{"formula": "BiSn₂K₂As", "sg": "Pmn2₁", "xc": "HSE06", "volume [Å^3/atom]": 35.2}
{"formula": "Sc₂CaO₄", "sg": "Pnma", "xc": "r²SCAN", "volume [Å^3/atom]": 11.7, "observed": "volume 12.20 Å³/atom (diffraction)"}
{"formula": "BaC₂O₂N₂", "sg": "R-3c", "xc": "r²SCAN+rVV10", "volume [Å^3/atom]": 13.7}
{"formula": "Al₃BC", "sg": "P6₃/mmc", "xc": "r²SCAN+rVV10", "volume [Å^3/atom]": 12.0}
{"formula": "CsSb₂I₇", "sg": "Fmm2", "xc": "r²SCAN+rVV10", "volume [Å^3/atom]": 43.8}
{"formula": "Cu2S", "sg": "Fm-3m", "xc": "r²SCAN", "volume [Å^3/atom]": 14.1, "observed": "Cu2S (P43212): volume 15.02 Å³/atom (diffraction)"}
{"formula": "BaNa₂Rb₂P₂", "sg": "P2₁/m", "xc": "r²SCAN+rVV10", "volume [Å^3/atom]": 30.3}
{"formula": "SnP2N4", "sg": "Cm", "xc": "r²SCAN+rVV10", "volume [Å^3/atom]": 12.4}
{"formula": "SnMoNb", "sg": "Cmcm", "xc": "r²SCAN", "volume [Å^3/atom]": 18.1}
{"formula": "IrTi₃N", "sg": "I4/mcm", "xc": "PBE", "volume [Å^3/atom]": 13.7}
{"formula": "NbGaK₂O₅", "sg": "P6₃/mmc", "xc": "r²SCAN", "volume [Å^3/atom]": 15.0}
{"formula": "ZrLiS₂", "sg": "P-3m1", "xc": "PBEsol", "volume [Å^3/atom]": 17.1}
{"formula": "Ni₂CaAs₂", "sg": "I4/mmm", "xc": "r²SCAN", "volume [Å^3/atom]": 16.3}
{"formula": "W₄RbS₈", "sg": "P-6m2", "xc": "r²SCAN+rVV10", "volume [Å^3/atom]": 23.3}
{"formula": "PdSrO₂", "sg": "P4/mmm", "xc": "PBEsol", "volume [Å^3/atom]": 13.8}
{"formula": "RbAg3S2", "sg": "P-3m1", "xc": "r²SCAN+rVV10", "volume [Å^3/atom]": 26.9, "observed": "RbAg3S2 (C2/m): volume 23.08 Å³/atom (diffraction)"}